## monoclinic CeCuF5 (C2/c)
DFT-HSE06 results
size of the largest magnetic moment inside any cerium atomic sphere: 0.93 μB
size of the largest magnetic moment inside any copper atomic sphere: 0.84 μB

## Zr6NbIn (Pm-3)
DFT-r2SCAN results
remark: metallic, and in good metals electrons carry most of the heat
ratio of bulk modulus to shear modulus: 3.12
P-wave velocity V_P: 4.52 km s⁻¹
shear-wave speed c_s: 2.14 km s⁻¹
mean acoustic wave velocity: 2.41 km s⁻¹
Debye temperature: 255 K
glass limit of κ_lat: 0.62 W/(m·K)

## monoclinic Sc4V2Sn3C3 (C2/c)
DFT-r2SCAN results
net magnetization: 0.09 μ_B/atom

## Pb (Im-3m)
DFT-r2SCAN results
calculated bandgap energy: 0.00 eV
experimental value: Pb (Fm-3m): band gap 0 eV (a metal, no gap)

## SrSnTeO6 (P312)
DFT-r2SCAN results
hydrostatic pressure coefficient of the energy gap: 45.2 meV/GPa
calculated volume deformation potential of the band gap a_V: -3.98 eV
calculated logarithmic volume derivative of the minimum direct bandgap: -4.27 eV
bulk modulus: 88.1 GPa

## cubic HfCoPdZn (F-43m)
DFT-r2SCAN results
formation energy per atom: -0.46 eV atom⁻¹

## orthorhombic Mg3HfPt4 (Pmma)
DFT-r2SCAN results
stiffness matrix element C44: 61.4 GPa
stiffness matrix element C55: 39.8 GPa
stiffness matrix element C66: 65.7 GPa

## Sr2Cu3Ga4Al (P-4m2)
DFT-r2SCAN results
first-neighbor distance r(Cu–Ga): 2.51 angstrom
first-neighbor distance r(Ga–Al): 2.57 angstrom
first-neighbor distance r(Sr–Ga): 3.25 angstrom

## monoclinic Li3NpSe4 (P2/c)
DFT-r2SCAN results
E_hull: 59 meV/atom
E_coh per atom: 3.78 eV atom⁻¹
density: 5.46 g/cc
E_form (SOC): -1.392 eV atom⁻¹

## monoclinic lithium tetrachloroaluminate (LiAlCl4) (P2_1/c)
DFT-r2SCAN results
hydrostatic pressure coefficient of the energy gap: 46.0 meV/GPa
calculated volume deformation potential of the band gap a_V: -0.41 eV
calculated logarithmic volume derivative of the minimum direct bandgap: -0.56 eV
bulk modulus: 9.0 GPa

## EuThPd2 (P21/m)
DFT-r2SCAN results
DOS at E_F with SOC: 0.95 per eV per atom

## cubic MgIrPdAl (F-43m)
DFT-r2SCAN results
average QTAIM charge of Mg: 1.62 e
average QTAIM charge of Ir: -2.38 e
average QTAIM charge of Pd: -1.23 e
average QTAIM charge of Al: 1.99 e

## cubic SrYRh4 (F-43m)
DFT-r2SCAN results
CIE 1976 lightness: 84
color coordinate a*: 5
b*: 11
chroma (C*_ab): 12

## triclinic C9H10N4O3 (P-1)
r2SCAN+rVV10 results
modulus of rigidity: 5.6 GPa
elastic modulus: 14.6 GPa
Poisson's ratio ν: 0.31
density: 1.50 g/cc
bulk modulus: 12.3 GPa
Ranganathan–Ostoja-Starzewski anisotropy index: 3.5

## tetragonal Ti4Ni15Cu (P4/mmm)
DFT-r2SCAN results
Ti 3d contribution to N(E_F) in states per eV per Ti atom: 0.17
Ni 3d contribution to N(E_F) in states per eV per Ni atom: 0.32
Cu 3d contribution to N(E_F) in states per eV per Cu atom: 0.34

## orthorhombic CaPtGa2Al (Imm2)
DFT-r2SCAN results
CIE 1976 lightness: 85
color coordinate a*: -3
b*: 13
chroma (C*_ab): 13